Calculated properties

LDA predicts that B2In2Ir6Sn3 (P-62m, #189) has a theoretical E_g of 0.0 eV.
HSE06 predicts that CdSeO4 (Pmn21) has a theoretical E_g of 4.2 eV.
r2SCAN+rVV10 gives BaGa2H2 (P-3m1) a theoretical E_g of 0.0 eV.
r²SCAN gives BaNb2O3(PO4)2 (R-3c) a theoretical E_g of 3.1 eV. When BaNb2O3(PO4)2 (R-3m) is measured, the band gap is 3.55 eV (powder, UV/Vis spectroscopy).
r2SCAN+rVV10 gives Ge2O6Pb (P-31m, #162) a theoretical E_g of 0.7 eV.
HSE06 gives Au2CsCuS2 (C2/m, #12) a theoretical E_g of 0.8 eV.
r2SCAN+rVV10 predicts that NaPd3H (Pm-3m) has a theoretical E_g of 0.0 eV.
DD-r2SCANH with spin-orbit coupling gives cubic double perovskite barium yttrium tantalate a theoretical E_g of 5.9 eV. Measurements on it find a band gap of 4.6 eV (powder, diffuse reflectance).